{"compound": "orthorhombic Sb2O3", "space_group": "Pccn, orthorhombic", "measured": "volume 16.50 Å³/atom (diffraction)", "method": "rev-vdW-DF2", "V/N [A^3/atom]": 17}
{"compound": "Al4Ga4Sb5As3", "space_group": "P3m1, trigonal", "system": "(11-20) in-plane biaxial strain of -1.5%", "method": "r2SCAN", "V/N [A^3/atom]": 26}
{"compound": "C22H4F8O2", "space_group": "P-1", "system": "at 2 GPa", "measured": "C22H4F8O2 (P-1) at ambient pressure: volume 11.08 Å³/atom (296 K, diffraction)", "method": "r2SCAN+D3(BJ)", "V/N [A^3/atom]": 10}
{"compound": "TaNa3Se4", "space_group": "I-42m, tetragonal", "method": "PBEsol", "V/N [A^3/atom]": 32}
{"compound": "SmLiS2", "space_group": "R-3m, rhombohedral", "method": "PBEsol", "V/N [A^3/atom]": 20}
{"compound": "TaTl2CsSe4", "space_group": "I-42m, tetragonal", "method": "optB88-vdW", "V/N [A^3/atom]": 35}
{"compound": "BaMoPO6", "space_group": "P312", "method": "N12", "V/N [A^3/atom]": 13}
{"compound": "NiIr6Ru", "space_group": "P4/mmm, tetragonal", "method": "HSE12s", "V/N [A^3/atom]": 13}